First-principles data

2H-WSSe, 2D sheet, 3-layer-thick film
functional: PBE+D3(BJ)
computed band gap: 0.37 eV
measured: WSSe (P3m1): optical gap = 1.9 eV (film, 1 layer, 0 K, photoluminescence)

B2 RuHf
functional: revPBE
computed band gap: 0.00 eV

AlGa2AsSb2 (space group Imm2)
functional: GLLB-SC
computed band gap: 0.39 eV

AgInS2 (space group Ama2)
functional: PBEsol
computed band gap: 0.00 eV
measured: AgInS2 (phase not stated): band gap = 1.9 eV (300 K, thermal gap)

3C-SiC (space group F-43m), (110) surface, 12.3 Å film, hydrogen-capped
functional: PBE
computed band gap: 1.81 eV
measured: bulk SiC (3C, F-43m): band gap = 2.3 eV (indirect)

HfSn, (11-20) film, about 8 Å thick, with Li for the outermost Hf
functional: PBEsol
computed band gap: 0.00 eV

Ni, thin (0001)-oriented layer, about 12 Å thick, with copper in place of the outermost nickel
functional: PBEsol
computed band gap: 0.00 eV

Ta, thin (001)-oriented layer, approximately 10 Å thick
functional: SCAN
computed band gap: 0.00 eV

GeSi2N4 (space group P2_1/m)
functional: HSE06@PBE
computed band gap: 5.21 eV

ZrO2 (space group Pnma)
functional: HSEsol
computed band gap: 5.89 eV
measured: ZrO2 (phase not stated): band gap = 5.8 eV

TlBiCl4 (thallium bismuth chloride) (space group Cmmm), (010) face, thickness t = 10.1 Å
functional: LDA
computed band gap: 1.84 eV

B2 FeRh (space group Pm-3m)
functional: MS2
computed band gap: 0.00 eV

InSbSeTe2 (space group R3m)
functional: LAK
computed band gap: 0.49 eV

InGaSe2 (indium gallium selenide) (space group P6_3mc), 2D sheet, 1-layer-thick film
functional: PBE+D3(BJ)
computed band gap: 1.65 eV

3R-MoTe2, 2D sheet, 2-layer-thick film
functional: PW91
computed band gap: 1.00 eV
measured: MoTe2 (P63/mmc): optical gap = 1.1 eV (nanostructure, 1 layer, absorption spectrum)

Mg3Cd intermetallic, thin (111)-oriented layer, about 13 Å thick, with tin in place of the outermost cadmium
functional: RPBE
computed band gap: 0.00 eV

natisite-type TiLi2SiO5
functional: HSE06
computed band gap: 5.21 eV

La3LuO6 (lanthanum lutetium oxide) (space group Cm)
functional: HSE06
computed band gap: 5.41 eV

SiSn (10-10) (space group P6_3mc), H-terminated 3.7 Å slab
functional: HSE06@PBE
computed band gap: 2.12 eV

PdPtSe2S2 (001) (space group P2_1/c), thickness t = 11.3 Å
functional: TPSS
remark: doubtful: so small a gap may close between the k-points
computed band gap: 0.07 eV

InGa2P3 (indium gallium phosphide) (space group Imm2), (010) face, thickness t = 5.9 Å
functional: PBE
computed band gap: 0.21 eV

InGaAlN3 (indium gallium aluminum nitride) (space group P2_1), (100) face, thickness t = 9.8 Å
functional: r2SCAN+D3(BJ)
computed band gap: 1.79 eV

CdZn4Te5 (cadmium zinc telluride) (space group Cm)
functional: HSE06
computed band gap: 1.87 eV

chalcopyrite InAgTe2 (110), thickness t = 4.5 Å
functional: r2SCAN
computed band gap: 1.99 eV
measured: bulk InAgTe2 (I-42d): band gap = 0.95 eV (photoconductivity)

SnSb2Te4 (space group R-3m)
functional: rev-vdW-DF2
remark: doubtful: the gap is so narrow that the bands may be crossed or inverted
computed band gap: 0.08 eV

rock salt MgO
functional: HSE03
computed band gap: 5.87 eV
measured: band gap = 7.77 eV (rocksalt, 300 K)

Pb2SSe (11-20) (space group P3m1), thickness t = 10.4 Å
functional: TPSS
computed band gap: 0.49 eV
measured: bulk PbS0.5Se0.5 (alloy, Fm-3m): band gap = 0.33 eV (300 K)

CrF3 (chromium fluoride) (space group R-3c)
functional: HSE06
computed band gap: 4.56 eV

SrCa2F6 (strontium calcium fluoride) (space group Immm), (110) face, thickness t = 6.5 Å
functional: HSE06@PBE
computed band gap: 8.41 eV

hexagonal diamond (C), (10-10) face, H-terminated 4.3 Å slab
functional: HSEsol
computed band gap: 3.42 eV
measured: bulk C (diamond, Fd-3m): band gap = 5.5 eV (300 K)

CaSO3 (space group Pnma)
functional: RPBE
computed band gap: 4.47 eV

YIn2N3 (yttrium indium nitride) (space group Immm)
functional: HSEsol
computed band gap: 1.17 eV